[PBEsol] ordered In0.75Al0.25As0.75P0.25 (space group R3m): volume = 26 Å^3/atom
[PET-OMat-S (machine-learned potential)] Pb3Ge2S2Se3 (space group R3m): volume = 26 Å^3/atom
[LDA] zirconium(IV) selenide (space group R-3m), biaxial ε_∥ = -1.5%, (0001) plane: volume = 24 Å^3/atom
[WC] Ba2C2Te (space group C2/m): volume = 30 Å^3/atom
[HSE06] Ba2AlNbO6 (space group Fm-3m): volume = 13 Å^3/atom
[HSE06] ordered AgIn0.5Ga0.5Se0.5Te1.5 (space group P1), under an applied pressure of 4 GPa: volume = 29 Å^3/atom
[PET-OMAD-S (machine-learned potential)] ordered Ba0.5Sr0.5SnN2 (space group I-4): volume = 18 Å^3/atom
[rMS-RPBEl] BaSr2ZnTe4 (space group P2/m): volume = 38 Å^3/atom
[N12] Ta2WB6 (space group R-3m): volume = 9 Å^3/atom
[PET-MAD-S 1.6 (machine-learned potential)] ordered Cd0.5Hg0.5Se (space group Cm): volume = 29 Å^3/atom
[optB88-vdW] TaMoSe3Te (space group P3m1): volume = 23 Å^3/atom
[AM05] ordered Ge0.5Sn0.5PbC (space group I-4m2): volume = 22 Å^3/atom
[MACE-MPA-0 (machine-learned potential)] CsNaPdO2 (space group C2/m): volume = 21 Å^3/atom
[AM05] Rb5AuI4 (space group I4/mmm), biaxial ε_∥ = +0.5%, (001) plane: volume = 51 Å^3/atom
[r2SCAN] Cu3TaSSe3 (space group R3m): volume = 22 Å^3/atom
[r2SCAN] Ge2O (space group P-3m1): volume = 15 Å^3/atom
[r²SCAN+rVV10] inverse spinel triiron tetraoxide, under an applied pressure of 5 GPa: volume = 10 Å^3/atom [experimental value: Fe3O4 (Fd-3m) at ambient pressure: volume 10.57 Å³/atom (diffraction)]
[AM05] Zn5GaSn (space group P4/mmm): volume = 18 Å^3/atom
[PET-OMat-S (machine-learned potential)] PtPdCo4 (space group F-43m): volume = 13 Å^3/atom
[r²SCAN+rVV10] SrRu2O6 (space group P-31m), biaxial ε_∥ = -0.8%, (10-10) plane: volume = 13 Å^3/atom
[MS0] TiNb (space group Fd-3m): volume = 17 Å^3/atom
[LDA] PtPdSi (space group F-43m): volume = 15 Å^3/atom
[r2SCAN] ZrAlC2 (space group P4/mmm): volume = 12 Å^3/atom
[PET-MAD-S 1.6 (machine-learned potential)] Ca2ThS4 (space group Cmmm), -4.5% [001] uniaxial strain: volume = 27 Å^3/atom
[GFN1-xTB (tight binding)] SnGe5 (space group P-4m2): volume = 26 Å^3/atom
[PBEsol] ordered PbSnS0.5Se1.5 (space group Pmm2), +1.5% [010] uniaxial strain: volume = 27 Å^3/atom
[PBEsol] zinc-blende CdS (space group F-43m): volume = 25 Å^3/atom [experimental value: volume 24.81 Å³/atom (diffraction)]
[LDA] ordered Si0.25Ge0.75O2 (space group P-4), biaxial ε_∥ = +2.4%, (001) plane: volume = 15 Å^3/atom
[PET-OMat-S+D3(BJ) (machine-learned potential)] KMgCuS2 (space group P2/c): volume = 22 Å^3/atom
[PBEsol] MoNb4N5 (space group P-6m2): volume = 11 Å^3/atom
[rMS-RPBEl] TiTa2B4 (space group Immm): volume = 10 Å^3/atom
[r2SCAN] MoPt2-type VNi2, biaxial ε_∥ = +0.8%, (010) plane: volume = 11 Å^3/atom [experimental value: unstrained VNi2 (Immm): volume 11.57 Å³/atom (diffraction)]